formula  symmetry  system  theory  volume per atom [Å³ per atom]  measured
ordered HgS<sub>0.5</sub>Te<sub>0.5</sub>  P3m1, no. 156  -  MACE-MPA-0 (machine-learned potential)  32  -
lead scandium tantalum oxide (Pb<sub>2</sub>ScTaO<sub>6</sub>)  P4/mmm, no. 123  -  r2SCAN  13  -
ordered Si<sub>0.75</sub>Ge<sub>0.25</sub>O<sub>2</sub>  Pmm2, no. 25  -  MACE-MPA-0 (machine-learned potential)  8  -
Nb-Mo-Co compound Nb<sub>3</sub>MoCo<sub>12</sub>  P4/mmm, no. 123  ε<sub>biax</sub> = +2% in the (001) plane  SevenNet-0 (machine-learned potential)  12  -
magnesium titanium oxide (Mg<sub>3</sub>Ti<sub>2</sub>O<sub>7</sub>)  Cmc2<sub>1</sub>, no. 36  ε<sub>biax</sub> = +2.4% in the (001) plane  PBEsol  10  -
yttrium chromium boride (YCr<sub>2</sub>B<sub>6</sub>)  Immm, no. 71  -  SevenNet-l3i5 (machine-learned potential)  9  -
zeta′-Au<sub>5</sub>Sn  -  ε<sub>biax</sub> = -2.25% in the (0001) plane  PBE  19  unstrained Au5Sn (R32): volume 17.88 Å³/atom (diffraction)
Mn-Fe-Pt-Pd compound MnFe<sub>3</sub>Pt<sub>2</sub>Pd<sub>2</sub>  Pmmm, no. 47  -  PBEsol  13  -
potassium tin phosphide (KSnP)  P6<sub>3</sub>mc, no. 186  -  PET-OMAD-S+D3(BJ) (machine-learned potential)  27  -
rock-salt InN  -  -  r2SCAN  13  InN (P63mc): volume 15.39 Å³/atom (diffraction)
ordered W<sub>0.25</sub>Mo<sub>0.75</sub>  P2/m, no. 10  [100] axis strained uniaxially by +3%  PBE  16  -
beta-Si3N4  P63/m  -  r2SCAN  10  volume 10.39 Å³/atom (200 K, diffraction)
Li2Zn4PtNi  R-3m  -  PET-OMat-S (machine-learned potential)  13  -
CsCl-type VMn  -  -  PET-OMat-S (machine-learned potential)  12  volume 12.19 Å³/atom (diffraction)
potassium sodium nickel fluoride (KNaNiF<sub>4</sub>)  Fmm2, no. 42  -  r2SCAN  14  -
PtNi3GeSi3  Pm  -0.8% biaxial strain in the (001) plane  rVV10  14  -